When Be(N3)Cl [Pmma] is calculated with r2SCAN, of the electrons alone, at long wavelengths, the Δn is 0.236 and the n is 1.727. We ran r2SCAN on scheelite-type sodium perrhenate and found that its atomic volume is 13.8 Å3/atom. When SnAsBr [P-3m1] is calculated with DD-r2SCANH with spin-orbit coupling, the calculated energy gap is 1.61 eV. When LiAg(SO<sub>4</sub>)<sub>2</sub> [P2<sub>1</sub>/c] is calculated with HSE06, the calculated energy gap is 2.02 eV. In experiments on SnSe (Pnma), the smallest direct gap is 1.07 eV (orthorhombic (GeS-type, Pnma), single crystal, 20 K, photoreflectance). When alpha-tin selenide is calculated with r2SCAN+rVV10, the calculated E<sub>g</sub> (direct) is 1.13 eV. We ran anisotropic Eliashberg theory in r2SCAN on the scandium beryllium phosphide ScBe<sub>2</sub>P<sub>2</sub> [P-3m1] and found that its anisotropic Migdal–Eliashberg critical temperature T<sub>c</sub> calculated with r²SCAN is 0.0 K. Measurements on La2Ti2O7 (P21) find an optical gap of 4.0 eV. We ran HSE06 on pyrochlore lanthanum dititanate [Fd-3m] and found that its calculated E<sub>g</sub> (direct) is 4.43 eV. When barium zinc niobate (Ba<sub>3</sub>ZnNb<sub>2</sub>O<sub>9</sub>) [P-3m1] is calculated with HSE06, the calculated E<sub>g</sub> (direct) is 4.57 eV. Experimentally, BaTiO3 (P4mm) has an electronic permittivity of 5.8 (from n squared). We ran HSE06 on tetragonal perovskite barium titanate and found that its ε<sub>inf</sub> is 4.91, its lowest optical phonon frequency at Γ is -121 cm^-1 and its max. Gamma-point phonon frequency (incl. LO/TO splitting) is 773 cm^-1. In the lab, Zn3Be2Te5 (alloy, F-43m) shows a smallest direct gap of 2.97 eV (film, doped, 295 K, optical absorption edge). We ran HSE06 on the zinc beryllium telluride Zn<sub>3</sub>Be<sub>2</sub>Te<sub>5</sub> [C2] and found that its calculated E<sub>g</sub> (direct) is 3.02 eV, its D<sub>calc</sub> is 5.42 g/cm^3 and its energy above the convex hull of competing phases is 12 meV/atom. Experiment gives ZnP2 (β, monoclinic) a band gap of 1.6 eV (single crystal, exciton series limit, exciton absorption series). We ran HSE06 on zinc diphosphide (ZnP<sub>2</sub>) [P4<sub>3</sub>2<sub>1</sub>2] and found that its calculated energy gap is 0.58 eV. We ran r2SCAN+rVV10, averaged at 300 K on the strontium manganese phosphide SrMn<sub>2</sub>P<sub>2</sub> [P-3m1] and found that its mean hole effective mass m<sub>h</sub>* is 0.50 m₀.